First-principles data

LiAsF6 (R-3) was studied in CHGNet 0.3.0 (machine-learned potential), where its cell volume per atom equals 12.7 Å³ per atom.
Ag2Tl2AsCl (Pmn21) (-2% uniaxial strain along [001]) was studied in PBE, where its cell volume per atom equals 29.0 Å³ per atom.
Hf2CoRu3Si4 (C222) was studied in LDA (remark: doubtful: it includes the strain energy of another functional's geometry), where its E_form equals -0.73 eV/atom.
Within rVV10, NaLi2CuZrSe4 (P-42m) is found to have an average electron effective mass of 0.86 m_0.
Within PBEsol, WGeSi (I4mm) is found to have a ΘD (elastic) of 525.9 K.
Cs2InSbBrCl5 (I4mm) was studied in PET-OMat-S (machine-learned potential) (remark: without LO-TO splitting), where its top zone-centre optical mode equals 228 cm-1.
Within PBEsol, MnP-type NiSi (Pnma) is found to have a D(EF) of 0.234 states/eV per atom.
Rb2NaSbCl6 (Fm-3m) was studied in r2SCAN, where its hole conductivity effective mass (directional harmonic mean) equals 2.195 m_0.
Ba2ZrTiO6 (Fm-3m) was studied in PBEsol, where its total energy with respect to the P4/mmm structure equals -18.15 meV atom⁻¹.
2H-SiGe (+2% uniaxial strain along [1-100], other dimensions held) was studied in PW91 (remark: without LO-TO splitting), where its top zone-centre optical mode equals 392 cm-1. Measurements on Si0.5Ge0.5 (diamond-type random alloy, Fd-3m) find a highest zone-centre phonon of 490 cm⁻¹ (film, 300 K, Raman scattering).
Ti3Ta5C4 (P3m1) (-1.5% uniaxial strain along [0001]) was studied in PET-MAD-S 1.6 (machine-learned potential), where its cell volume per atom equals 13.3 Å³ per atom.
Within PBE, AlGaN2 (P3m1) is found to have a theoretical minimum direct energy gap of 2.587 eV.
Within LDA, ZrGeO4 (Cmmm) is found to have an average electron effective mass of 0.37 m_0.
W3Al (Pm-3n) was studied in WC, where its E_form equals -0.07 eV/atom.
Within PBE+U, Cu2CoF5 (C2/c) is found to have a largest local magnetic moment (spin contribution) of 2.790 Bohr magnetons.
Within PBEsol, HfSnO4 (Cmmm) (-1% biaxial strain in the (001) plane) is found to have a theoretical VBM–CBM gap of 2.39 eV.
Within TPSS, Hf2GeO6 (P-3m1) is found to have an average electron effective mass of 0.82 m_0.
Within HSE06, AlBN2 (P-6m2) is found to have a theoretical VBM–CBM gap of 3.63 eV.
tetragonal perovskite BaTiO3 (+2% biaxial strain in the (001) plane) was studied in PBE, where its relative change in the (001) interplanar spacing equals -2.991 %.
Within PBE, Zr3Si3N8 (R3) is found to have a D_calc of 4.640 g/cm3, an average nearest-neighbor distance of 1.816 angstrom, a lattice constant a of 9.293 angstrom, a c of 6.746 angstrom and a mean distance d_avg of the 4 nearest atoms from the Zr site of 2.104 angstrom.
Within LDA, SrPbZr2O6 (Pmm2) (remark: without LO-TO splitting) is found to have a top zone-centre optical mode of 762 cm-1.
Within PET-OMAD-S (machine-learned potential), In2YAlN4 (P3m1) is found to have a cell volume per atom of 14.8 Å³ per atom.
Within PBEsol, InSn (P63/mmc) (-1% biaxial strain in the (11-20) plane) (remark: doubtful) is found to have a DOS within ~0.2 eV of EF of 0.556 states/eV per atom, an average Fermi velocity of 10.64 10⁵ m/s and a strain energy per atom of 0.769 meV atom⁻¹.
τ-Ni21Al2B6 was studied in PBE, where its cell volume per atom equals 9.8 Å³ per atom.
WRuIr2O8 (Pmmm) was studied in TPSS, where its DOS within ~0.4 eV of EF equals 0.450 states/eV per atom.
TiTaAgCu2 (I4mm) was studied in PBEsol, where its E_form equals 0.08 eV/atom.
SrSnTi2O6 (Amm2) was studied in PBE (remark: doubtful), where its hole conductivity effective mass (directional harmonic mean) equals 1.135 m_0.
Within PW91, Fe (I4/mmm) is found to have a DOS within ~0.4 eV of EF of 1.258 states/eV per atom and a largest local magnetic moment (spin contribution) of 1.530 Bohr magnetons. Experiment gives Fe (γ, Fm-3m) an ordered moment of 0.7 μB (for Fe, neutron diffraction).
TiTaSi2 (R-3m) was studied in PBE, where its cell volume per atom equals 16.8 Å³ per atom.
Within SevenNet-l3i5+D3(BJ) (machine-learned potential), ZrHf3O8 (C222) is found to have a cell volume per atom of 14.2 Å³ per atom.
Co3NiGeSi3 (R3) (-1% biaxial strain in the (0001) plane) was studied in PBE, where its DOS within ~0.2 eV of EF equals 0.399 states/eV per atom.
Ni3Cu3Sn2 (Pm) (-1% uniaxial strain along [100]) was studied in r2SCAN, where its lattice constant a equals 4.554 angstrom, its b lattice parameter equals 4.296 angstrom, its c equals 5.374 angstrom, its D_calc equals 9.544 g/cm3, its average nearest-neighbor distance equals 2.556 angstrom and its shortest center-to-vertex distance in the Cu coordination polyhedron equals 2.522 angstrom.